Simulation summary

With HSE, we obtain for VRu7 [Fm-3m] (on the lattice of VNi7) a computed bandgap of 0.00 eV.

Calculations on CoSr2O3Cl [P4/nmm] (non-spin-polarized) with HISS yield a computed bandgap of 3.58 eV.

With r²SCAN, we obtain for Sn2AuPd9 [P-3m1] a computed bandgap of 0.00 eV.

Calculations on U2N2S [P-3m1] with r2SCAN-L yield a computed bandgap of 0.00 eV.

Calculations on ZnRuSr2O6 [I4/m] with HSE (remark: doubtful) yield a computed bandgap of 0.72 eV.

With GGA-PBEsol, we obtain for CuGeSbSe [R3m] a computed bandgap of 0.00 eV.

With GGA-PBEsol, we obtain for MnAl2 [P4/mmm] a computed bandgap of 0.00 eV.

With HSE, we obtain for CrAgCuO4 [I-4] a computed bandgap of 1.56 eV.

Calculations on thortveitite-type Mg2As2O7 [C2/m] (-1% uniaxial strain along [010]) with GGA-PBEsol yield a computed bandgap of 3.20 eV.

With rev-vdW-DF2, we obtain for 2H β-GaSe (under uniaxial strain of +1% in the [0001] direction) a computed bandgap of 0.78 eV. As measured, unstrained GaSe (P63/mmc) has a band gap of 1.98 eV (295 K, optical absorption).

With HSE, we obtain for Ba3GeAlSn2 [Imm2] (-4.5% uniaxial strain along [100], other dimensions held) a computed bandgap of 0.00 eV.

With r2SCAN-L, we obtain for Sn2InPd3 [P6/mmm] (P6/mmm-type order, 30% pairs of dissimilar atoms) a computed bandgap of 0.00 eV.

With HSEsol, we obtain for alpha-MnSO4 ((001) in-plane biaxial strain of -3.6%) a computed bandgap of 4.84 eV.

With HSE, we obtain for Cu2AgScF8 [I-4] (under biaxial strain of +3.6% in the (001) plane, other dimensions fixed) a computed bandgap of 3.24 eV.

Calculations on Pd2Si [Fm-3m] with GGA-PBEsol yield a computed bandgap of 0.00 eV. In experiments on Pd2Si (P-62m), the band gap is 0 eV (a metal, no gap).

Calculations on C4H12Br4FeP [F-43m] (2 GPa) with HSE06+D3 yield a computed bandgap of 2.95 eV.